- cubic double perovskite ScPb$_{2}$TaO$_{6}$: PBEsol unit cell dimension a 8.109 Å, density 9.171 g/cm3, average nearest-neighbour interatomic distance 2.168 Å; vs observed: a = 8.136 Å (powder X-ray diffraction)
- In3GaO6 [R3], -2% biaxial strain in the (0001) plane: PBE unit cell dimension a 5.346 Å, c lattice constant 14.72 Å, density 6.975 g/cm3, average nearest-neighbour interatomic distance 2.059 Å, shortest In nearest-neighbour distance 2.116 Å, longest In–neighbour distance in the first coordination sphere 2.293 Å
- SrCaRu$_{2}$O$_{6}$ [I$\bar{4}$2m]: r²SCAN unit cell dimension a 5.454 Å, c lattice constant 7.960 Å, density 5.972 g/cm3, average nearest-neighbour interatomic distance 2.083 Å
- PbZnSSe [R3m]: PBEsol unit cell dimension a 3.883 Å, c lattice constant 20.07 Å, density 7.291 g/cm3, average nearest-neighbour interatomic distance 2.659 Å
- ordered Ge$_{0.5}$Si$_{0.5}$O$_{2}$ [P2$_{1}$], (001)-plane biaxial strain: -1.5%: PBE unit cell dimension a 5.003 Å, b 5.039 Å, c lattice constant 7.164 Å, density 3.029 g/cm3, average nearest-neighbour interatomic distance 1.673 Å, shortest Ge nearest-neighbour distance 1.754 Å
- Cr2MoCN2 [Amm2], at 2 GPa: PBEsol unit cell dimension a 2.658 Å, b 2.738 Å, c lattice constant 14.13 Å, density 7.751 g/cm3, average nearest-neighbour interatomic distance 2.044 Å, shortest N nearest-neighbour distance 2.032 Å
- Ca$_{2}$TiSnO$_{6}$ [P4/mmm]: PBE unit cell dimension a 3.981 Å, c lattice constant 7.929 Å, density 4.529 g/cm3, average nearest-neighbour interatomic distance 2.116 Å
- Fe$_{4}$MgPb [P$\bar{6}$m2], pressurized to 10 GPa: PBEsol unit cell dimension a 4.261 Å, c lattice constant 5.062 Å, density 9.490 g/cm3, average nearest-neighbour interatomic distance 2.456 Å, mean distance between the Fe site and its first-shell neighbors 2.692 Å
- InGaNAs [P3m1], (11$\bar{2}$0)-plane biaxial strain: -0.5%: r²SCAN unit cell dimension a 3.756 Å, c lattice constant 6.149 Å, density 6.018 g/cm3, average nearest-neighbour interatomic distance 2.132 Å, shortest As nearest-neighbour distance 2.377 Å, longest As–neighbour distance in the first coordination sphere 2.632 Å
- Mg2STe [P3m1], -1% biaxial strain in the (0001) plane: PBEsol unit cell dimension a 4.250 Å, c lattice constant 13.94 Å, density 3.171 g/cm3, average nearest-neighbour interatomic distance 2.549 Å, shortest Te nearest-neighbour distance 2.705 Å, longest Te–neighbour distance in the first coordination sphere 2.798 Å
- Gd$_{9}$Co$_{7}$In$_{14}$ [Fm$\bar{3}$m]: PBE+U unit cell dimension a 13.95 Å
- OsRuAl4 [C2/m]: PBEsol unit cell dimension a 8.925 Å, b 3.141 Å, c lattice constant 6.277 Å, density 8.047 g/cm3, average nearest-neighbour interatomic distance 2.588 Å, conventional-cell β 110.6 °
- Ga$_{3}$P$_{2}$As [P3m1], pressurized to 8 GPa: PBEsol unit cell dimension a 3.789 Å, c lattice constant 9.282 Å, density 4.979 g/cm3, average nearest-neighbour interatomic distance 2.304 Å, shortest Ga nearest-neighbour distance 2.288 Å, longest Ga–neighbour distance in the first coordination sphere 2.375 Å
- WMoS4 [P-6m2], +1.5% biaxial strain in the (0001) plane: PBE+D3(BJ) unit cell dimension a 3.198 Å, c lattice constant 12.04 Å, density 6.352 g/cm3, average nearest-neighbour interatomic distance 2.413 Å, shortest W nearest-neighbour distance 2.417 Å, longest W–neighbour distance in the first coordination sphere 2.417 Å
- L10 PtMn: PBE unit cell dimension a 2.795 Å, c lattice constant 3.741 Å, density 14.20 g/cm3, average nearest-neighbour interatomic distance 2.721 Å, shortest Mn nearest-neighbour distance 2.721 Å, longest Mn–neighbour distance in the first coordination sphere 2.795 Å; vs observed: a = 2.827, c = 3.669 Å (diffraction)
- Rb$_{4}$FeBi$_{2}$ [P6$_{3}$/mmc]: PBE unit cell dimension a 6.468 Å, c lattice constant 18.10 Å
- GeSn$_{2}$C$_{2}$ [Imm2], pressurized to 1.5 GPa: rev-vdW-DF2 unit cell dimension a 2.968 Å, b 2.990 Å, c lattice constant 38.63 Å, density 6.473 g/cm3, average nearest-neighbour interatomic distance 2.123 Å, shortest C nearest-neighbour distance 1.690 Å
- ordered W$_{0.5}$Mo$_{0.5}$Se$_{2}$ [Pmma]: PBE+D3(BJ) unit cell dimension a 12.76 Å, b 3.279 Å, c lattice constant 5.680 Å, density 8.325 g/cm3, average nearest-neighbour interatomic distance 2.529 Å, shortest Mo nearest-neighbour distance 2.528 Å
- LuGe2 [Cmmm], -2% biaxial strain in the (100) plane: r²SCAN unit cell dimension a 3.923 Å, b 15.43 Å, c lattice constant 3.865 Å, density 9.094 g/cm3, average nearest-neighbour interatomic distance 2.725 Å, shortest Ge nearest-neighbour distance 2.534 Å
- SrEuAl8 [Cmmm]: PBE unit cell dimension a 6.224 Å, b 11.23 Å, c lattice constant 6.223 Å, density 3.476 g/cm3, average nearest-neighbour interatomic distance 2.773 Å
- rock-salt AgCl [Fm-3m]: PBEsol unit cell dimension a 5.445 Å, density 5.898 g/cm3, average nearest-neighbour interatomic distance 2.722 Å, shortest Cl nearest-neighbour distance 2.722 Å, longest Cl–neighbour distance in the first coordination sphere 2.722 Å; vs observed: a = 5.556 Å (rock salt), density = 5.56 g/cm³ (single crystal, 293 K)
- Pt$_{3}$NiO$_{4}$ [R$\bar{3}$]: PBE+U unit cell dimension a 8.072 Å, c lattice constant 10.05 Å
- Eu$_{2}$PdIn$_{8}$ [P4/mmm]: PBE+U unit cell dimension a 4.776 Å, c lattice constant 12.57 Å
- HfZr$_{4}$Ti$_{3}$Si$_{8}$ [Pm]: PBE unit cell dimension a 6.833 Å, b 3.741 Å, c lattice constant 10.43 Å, density 5.682 g/cm3, average nearest-neighbour interatomic distance 2.558 Å, conventional-cell β 90.23 °